| Compound | Space group | Case | Functional | Result | measured |
|---|---|---|---|---|---|
| trigonal ordered Mg0.25Zn0.75Te | No. 156 | - | r2SCAN meta-GGA | lowest optical phonon at the zone centre (negative if imaginary) 31.72 cm⁻¹ | - |
| ZrTe | P-6m2 | +1.6% biaxial strain in the (10-10) plane | rSCAN | volume 24.6 Å³ per atom | unstrained ZrTe (P-6m2): volume 23.68 Å³/atom (diffraction) |